With GFN1-xTB (tight binding), we obtain for cubic LiAg3Cl4 (P-43m, No. 215) ((001) plane strained biaxially by -3%) an atomic volume of 24.3 A^3/atom.
Calculations on tetragonal SnO ((001) plane strained biaxially by +1.5%) with PBE+D3(BJ) yield an atomic volume of 17.8 A^3/atom. Measurements on unstrained SnO (P4/nmm) find a volume of 17.46 Å³/atom (diffraction).
With PET-MAD-S 1.6 (machine-learned potential), we obtain for cubic LaB6 (Pm-3m, No. 221) ((111) plane strained biaxially by -2%) an atomic volume of 10.1 A^3/atom. In the lab, unstrained LaB6 (Pm-3m) shows a volume of 10.26 Å³/atom (diffraction).
With DFT (PBE), we obtain for orthorhombic Ag2CuIn (Pmm2, No. 25) an atomic volume of 17.5 A^3/atom.